At the GW (G₀W₀@PBEsol) level, Na₂SrAsF [P4/mmm] shows a calculated smallest direct gap of 1.503 eV.

At the HSE06 level, B₃As₂N [P3m1] shows a calculated smallest direct gap of 0.315 eV.

At the HSE06 level, ordered Mg₀.₂Zn₀.₈Se₀.₆Te₀.₄ [R3m] ((0001) in-plane biaxial strain of -2%) shows a calculated smallest direct gap of 1.490 eV, an energy relative to the unstrained cell of 6.967 meV/atom and a mean in-plane stress, positive in tension of -2.189 GPa.

According to HSE06, the scandium copper gallium oxide ScCu₂GaO₄ [P-3m1] (+2.25% biaxial strain parallel to (0001), zero out-of-plane strain) has a calculated smallest direct gap of 3.301 eV.

According to HSE06, Ag2H6As2IBr [Pm] has a calculated smallest direct gap of 3.100 eV.

According to LDA, the potassium sodium sulfide KNaS [P6₃/mmc] (remark: doubtful: it relaxed to a cell whose proportions differ from the given one's by over 8%) has a calculated smallest direct gap of 2.335 eV.

At the HSE06+D3(BJ) level, Al₂NP [R3m] shows a calculated smallest direct gap of 0.332 eV and a hole mass (harmonic mean over directions) of 0.356 m_e.

At the PBEsol level, the calcium magnesium telluride CaMgTe₂ [R-3m] shows a calculated smallest direct gap of 2.353 eV.

According to GAM, the iridium gallium sulfide IrGaS [Pmn2₁] has a calculated smallest direct gap of 1.039 eV.

According to SOGGA, ZnPbF6 [R-3] has a calculated smallest direct gap of 1.899 eV.

At the r2SCAN level, ordered HfPtSe₃.₅Te₀.₅ [P3m1] shows a calculated smallest direct gap of 0.936 eV.

At the rVV10 level, Ge₂BiSbS₅ [R3m] (remark: doubtful: the gap is so narrow that the bands may be crossed or inverted) shows a calculated smallest direct gap of 0.193 eV.

At the HSE12 level, 18R-zinc sulphide shows a calculated smallest direct gap of 3.765 eV. When ZnS (sphalerite, F-43m) is measured, the band gap is 3.6 eV (at Γ).

At the PBEsol+D3(BJ) level, AlBP₂ [P-4m2] (uniaxial [110] strain of -1.5%, laterally clamped) shows a calculated smallest direct gap of 0.480 eV.

At the HSE06 level, Sc₂O₃ (scandia) [Pbcn] shows a calculated smallest direct gap of 5.476 eV. In experiments on Sc2O3 (Ia-3), the band gap is 5.9 eV (single crystal).

According to HSE06, CuBOSe [Cc] (under an applied pressure of 3 GPa) has a calculated smallest direct gap of 2.621 eV.

According to r2SCAN, ordered In₀.₂₅Al₀.₇₅Sb [R3m] (in the GaAl₃Sb₄ lattice) has a calculated smallest direct gap of 1.299 eV.

According to HSE06, ferroselite (iron diselenide) ((010) in-plane biaxial strain of +3%) has a calculated smallest direct gap of 2.074 eV.

At the HSE06 level, CsRbThBaS₄ [P2/m] shows a calculated smallest direct gap of 3.120 eV.

At the HSE06 level, rock-salt magnesium oxide shows a calculated smallest direct gap of 6.521 eV. In the lab, it shows a band gap of 7.7 eV (direct, optical).

At the LDA level, wurtzite beryllium oxide ((11-20) in-plane biaxial strain of +1.5%) shows a calculated smallest direct gap of 7.413 eV. In the lab, unstrained BeO (wurtzite, P63mc) shows a band gap of 10.6 eV.

According to PBEsol, alpha-cadmium sulphate has a calculated smallest direct gap of 3.515 eV.

At the HSE06 level, ordered AlP₀.₅As₀.₃₇₅Sb₀.₁₂₅ [P3m1] (uniaxial [11-20] strain of -2.25%, laterally clamped) shows a calculated smallest direct gap of 1.113 eV, an energy relative to the unstrained cell of 5.326 meV/atom and a uniaxial stress, positive in tension of -3.403 GPa.

According to evGW0@PBEsol, GeTiO₄ [Cc] ((100) in-plane biaxial strain of -1%) has a calculated smallest direct gap of 7.328 eV.